Simulation summary

Calculations on PbSn (R-3m) (+1.5% biaxial strain in the (10-10) plane) with LDA yield an average DOS within approximately ±0.2 eV of the Fermi level of 0.490 states/eV per atom, an average Fermi velocity of 14.18 10⁵ m/s and an avg. in-plane stress (+ = tension) of -0.136 GPa. Calculations on CeTi2Ga2Sb (P4mm, tetragonal) with GGA-PBE yield a magnetization M of 0.15 Bohr magnetons per atom. Experimentally, LiI (Fm-3m) has a highest zone-centre phonon of 144 cm⁻¹ (film, far-infrared transmission). Calculations on lithium iodide (P6_3mc, hexagonal) (-2.25% equibiaxial strain in (0001), other strain components zero) with GGA-PBEsol (remark: without LO-TO splitting) yield a highest phonon wavenumber at q = 0 (without LO–TO splitting) of 332 cm-1. With GGA-PBE, we obtain for Cu2ZnZrS4 (I-4, tetragonal) an electron effective mass of 0.64 m_e. Calculations on ZrSi3O8 (C2, monoclinic) (shear strain of +1.5% between the [010] and [100] directions) with PET-OMat-S (machine-learned potential) yield a strain energy of 0.437 meV atom⁻¹ and a shear stress τ of 0.436 GPa. With HSE06@PBE, we obtain for a sheet of Ge2Bi3SbTe8 (-3% biaxial strain in its plane) a calculated band gap Eg of 1.14 eV. With MACE-MPA-0 (machine-learned potential), we obtain for Be3MgO4 (Pm, monoclinic) a formation energy per atom of -2.74 eV/atom. Calculations on tetragonal zirconia (at 8 GPa) with GGA-PBEsol (remark: doubtful) yield a direction-averaged hole mass mh (harmonic mean) of 1.096 m_e. Calculations on HfSn3O8 (I-42m, tetragonal) with r²SCAN yield an electron effective mass of 0.26 m_e. In experiments on unstrained VOCl (Pmmn), the volume is 16.44 Å³/atom (diffraction). Calculations on vanadium(III) oxychloride (Pmmn, orthorhombic) (ε_biax = -0.8% in the (001) plane) with vdW-DF2 yield a cell volume per atom of 17.4 Å³/atom. Calculations on CdZn5Te6 (P3m1, trigonal) with PET-OMAD-S (machine-learned potential) yield a modulus of rigidity (Hill average) of 21.16 GPa, a Hill-averaged Young's modulus of 54.96 GPa, a second-order elastic constant C11 of 73.37 GPa, a second-order elastic constant C12 of 33.70 GPa, a second-order elastic constant C13 of 25.99 GPa and a second-order elastic constant C33 of 92.27 GPa. With GGA-PBEsol, we obtain for La2Ni2GaAs (Imm2, orthorhombic) (ε_biax = +1% in the (001) plane) an average DOS within approximately ±0.2 eV of the Fermi level of 0.640 states/eV per atom, a strain energy of 1.105 meV atom⁻¹ and an avg. in-plane stress (+ = tension) of 1.007 GPa. Calculations on Mg2TiGeO6 (R3, rhombohedral) with LDA yield a calculated min. direct gap of 3.336 eV. Calculations on NbVO4 (I4_1md, tetragonal) (-4.5% [001] uniaxial strain, lateral dimensions fixed) with GGA-PBEsol yield a calculated band gap Eg of 0.00 eV. Calculations on RuCo3Ni2 (Pmmm, orthorhombic) with WC yield a magnetization M of 0.95 Bohr magnetons per atom. Calculations on antifluorite magnesium germanide (Fm-3m, cubic) with revPBE+D3(BJ) yield a cell volume per atom of 20.7 Å³/atom. With r²SCAN, we obtain for CaCu5 (P6/mmm) an average DOS within approximately ±0.2 eV of the Fermi level of 0.403 states/eV per atom. Calculations on Mg6ZnO7 (R-3m, rhombohedral) (ε_biax = -1.2% in the (0001) plane) with PET-MAD-S 1.6+D3(BJ) (machine-learned potential) yield a cell volume per atom of 9.0 Å³/atom. Calculations on IrNi2Si6 (I4/mmm, tetragonal) (at 4.5 GPa) with GGA-PBEsol yield a cell volume per atom of 13.4 Å³/atom. Calculations on SnSi2 (Fm-3m, cubic) (at 3 GPa) with r²SCAN yield an average DOS within approximately ±0.2 eV of the Fermi level of 0.519 states/eV per atom and an average Fermi velocity of 12.47 10⁵ m/s. Calculations on ordered Sc0.5In0.5N (C2/m, monoclinic) (ε_[001] = +1.2%, uniaxial) with GGA-PBE yield a longest Sc bond length in the first coordination shell of 2.331 Å and a ⟨ε⊥⟩ of -0.283 %. With GGA-PBE, we obtain for ordered Hf0.5Zr0.5O (P321, trigonal) (remark: doubtful: it includes the strain energy of another functional's geometry) a formation energy per atom of -2.64 eV/atom. Calculations on beta-Sn3N4 (P63/m) with PBE+D3(BJ) (remark: doubtful) yield a second-order elastic constant C11 of 90.92 GPa, a second-order elastic constant C12 of 140.8 GPa, a second-order elastic constant C13 of 62.83 GPa, a second-order elastic constant C33 of 234.4 GPa and a second-order elastic constant C44 of 35.78 GPa. With GGA-PBE, we obtain for B2 TiCo (Pm-3m) an average DOS within approximately ±0.2 eV of the Fermi level of 0.921 states/eV per atom, an average Fermi velocity of 3.427 10⁵ m/s, a spin polarization around the Fermi energy of 41.09 % and a maximum site-projected spin moment of 0.943 Bohr magnetons. With r²SCAN, we obtain for CsCrP2Se7 (C2, monoclinic) a maximum site-projected spin moment of 2.819 Bohr magnetons. With GGA-PBE, we obtain for ordered Hf0.25Ti0.75O2 (C2/m, monoclinic) (ε_[001] = +0.8%, uniaxial) a unit-cell parameter a of 9.334 Å, a b-axis lattice constant of 6.074 Å, a lattice constant c of 4.745 Å, a ρ_calc of 5.557 g/cm³, an average nearest-neighbor distance ⟨dNN⟩ of 1.974 Å and a smallest first-neighbour distance of titanium of 1.951 Å. With LDA, we obtain for ordered W0.5Mo0.5O2 (Cmmm, orthorhombic) (remark: doubtful: it includes the strain energy of another functional's geometry) a formation energy per atom of -2.27 eV/atom. Calculations on rutile GeO2 (P42/mnm) (+0.8% uniaxial strain along [100]) with GGA-PBE yield a lowest q = 0 optical phonon frequency ν_opt (minus sign if imaginary) of 152.9 cm-1. In experiments on Cs2AgBiBr6 (Fm-3m), the band gap is 1.95 eV (double perovskite). With HSE, we obtain for Cs2AgBiBr6 (Fm-3m) a calculated band gap Eg of 2.05 eV. When LaI3 (Cmcm) is measured, the density is 5.63 g/cm³. Calculations on lanthanum iodide (P6_3/m, hexagonal) with GGA-PBE yield a ρ_calc of 5.211 g/cm³, an average nearest-neighbor distance ⟨dNN⟩ of 3.293 Å, a unit-cell parameter a of 9.114 Å, a lattice constant c of 4.603 Å and a ⟨dNN⟩ (I site, 11-fold coordination) of 3.831 Å. With r²SCAN, we obtain for Nb3MoO6 (R3) a cell volume per atom of 11.3 Å³/atom. With SCAN, we obtain for Eu2AgCuAs2 (P-6m2, hexagonal) (in the unit cell of Eu2AgCuP2) a magnetization M of 2.34 Bohr magnetons per atom.